1. HfZr2PtSe8 in P1: r2SCAN+D3(BJ) calculated electronic band gap 0.7 eV
2. Pb3S2Te in C2/m, #12, C2/m ordered phase: r2SCANh calculated electronic band gap 1.1 eV
3. InPbBi in Pnma: hybrid DFT (HSE06) calculated electronic band gap 0.0 eV
4. CI3F in Pnma, #62, at p = 1.5 GPa: rVV10 calculated electronic band gap 1.4 eV
5. Hg3Be2S5 in R3m: DFT (r2SCAN) calculated electronic band gap 0.4 eV
6. BaSrCl4 in P4/mmm, +2.4% biaxial strain in the (110) plane: DFT-PBEsol calculated electronic band gap 4.8 eV
7. Mn3FePb2F12 in C2, #5: hybrid DFT (HSE06) (remark: doubtful: the k-points may have missed a band edge, or a crossing of bands) calculated electronic band gap 3.5 eV
8. Mg2AgH5 in Cmcm: vdW-DF2 calculated electronic band gap 1.5 eV
9. Cs2MgGe in Cmcm, #63, lattice parameters set to Cs2MgPb values: hybrid DFT (HSE06) calculated electronic band gap 0.2 eV
10. Al2IBr in C2/m, #12, lattice parameters set to Ga2IBr values: HSE06+D3(BJ) calculated electronic band gap 1.1 eV
11. Hf3TiC2O2 in P-3m1, #164: DFT-PBEsol calculated electronic band gap 0.0 eV
12. KTlCdZrS4 in I222: TASK calculated electronic band gap 3.5 eV
13. CsHgNO3Cl2 in P63/mmc, +0.5% biaxial strain in the (10-10) plane: LAK calculated electronic band gap 3.6 eV [measured: unstrained CsHgNO3Cl2 (P63/mmc): band gap = 3.1 eV]
14. CaPdAgPb2 in I-4m2, #119: rMS-RPBEl calculated electronic band gap 0.0 eV
15. lutetium monogermanide in Cmcm, #63, lattice parameters set to YGe values: hybrid DFT (HSE06) calculated electronic band gap 0.0 eV
16. cadmium selenate in Pmn2_1, #31: PBE0@PBE calculated electronic band gap 4.8 eV
17. BeCuGaSe3 in Cc, #9: MS1 calculated electronic band gap 1.2 eV
18. In3Ga3PSb5 in Pmm2, #25, -3.6% isotropic strain within the (001) plane: TM calculated electronic band gap 0.0 eV
19. Pt2Al in Pmma, #51, -3% isotropic strain within the (100) plane: hybrid DFT (HSE06) calculated electronic band gap 0.0 eV
20. CaSc2Pt3 in P4/mmm, #123, -1.5% uniaxial strain parallel to [001]: DFT (r2SCAN) calculated electronic band gap 0.0 eV
21. AgCd2InSe4 in Cm, #8: hybrid DFT (HSE06) calculated electronic band gap 0.7 eV
22. C6H6N4O2 in P-1, #2, -1% isotropic strain within the (100) plane: HSE06+D3(BJ) calculated electronic band gap 3.9 eV
23. ZnSc4As4S in R3m, #160: hybrid DFT (HSE06) calculated electronic band gap 2.0 eV
24. C9H7N3OSe in P-1: HSE06+D3 calculated electronic band gap 3.0 eV
25. InCuPbS3 in Ama2: hybrid DFT (HSE06) calculated electronic band gap 1.4 eV
26. HgIn4P4Te in R3m, #160: TASK calculated electronic band gap 0.6 eV
27. α-yttrium disilicate in P-1, #2: B3PW91 calculated electronic band gap 6.8 eV
28. MnAl4 in I4/m, #87: HSE12s calculated electronic band gap 0.0 eV
29. Sn4As3P in Pm-3m, #221: hybrid DFT (HSE06) calculated electronic band gap 0.0 eV
30. Mg2As2O7 in P-1: DSH calculated electronic band gap 7.1 eV
31. HfVSe3Te in Pm, spins ferromagnetic: HSEsol calculated electronic band gap 0.0 eV
32. Cu2Sn in P6_3/mmc, #194: LDA (VWN) calculated electronic band gap 0.0 eV